Computed values

Eu2(CN2)Cl2 (C2/m) by hybrid DFT (HSE06) => computed minimum direct band gap 3.20 eV
perovskite terbium scandate by GW (G0W0 from r2SCAN) (remark: 4f levels left out) => computed minimum direct band gap 7.16 eV, quasi-particle pole strength at the valence band top 0.77, Z factor at the conduction band edge 0.80 [experimental value: TbScO3 (Pnma): band gap 5.61 eV (film, ellipsometry)]
gold(I) fluoride (AuF) (#141) by hybrid DFT (HSE06) => computed minimum direct band gap 1.60 eV, computed electronic band gap Eg with SOC included 1.38 eV, computed min. direct gap (incl. SOC) 1.38 eV
KAgZrSe3 (P21/m) by hybrid DFT (HSE06) => computed minimum direct band gap 1.25 eV, computed electronic band gap Eg with SOC included 1.12 eV
tetragonal silver indium diselenide by hybrid DFT (HSE06) => computed minimum direct band gap 0.93 eV, computed electronic band gap Eg with SOC included 0.89 eV [experimental value: band gap 1.18 eV]
ScAgRb2I6 (#225) by hybrid DFT (HSE06) => computed minimum direct band gap 3.16 eV, computed electronic band gap Eg with SOC included 2.87 eV, computed min. direct gap (incl. SOC) 3.10 eV
Na3YB2O6 (#14) by hybrid DFT (HSE06) => computed minimum direct band gap 5.57 eV, computed electronic band gap Eg with SOC included 5.57 eV
Li5ScCl8 (Cmmm) by hybrid DFT (HSE06) => computed minimum direct band gap 5.62 eV, computed electronic band gap Eg with SOC included 5.51 eV
CuLi2F6 (#58) by hybrid DFT (HSE06) => computed minimum direct band gap 2.19 eV
WP2O7 (#4) by hybrid DFT (HSE06) => computed minimum direct band gap 1.89 eV
Mn2SnS4 (Cmmm) by GW (G0W0 from r2SCAN) => computed minimum direct band gap 1.55 eV, computed electronic band gap Eg with SOC included 1.38 eV, quasi-particle pole strength at the valence band top 0.72, Z factor at the conduction band edge 0.77
Li3Mg2RhO6 (C2/m) by hybrid DFT (HSE06) => computed minimum direct band gap 1.54 eV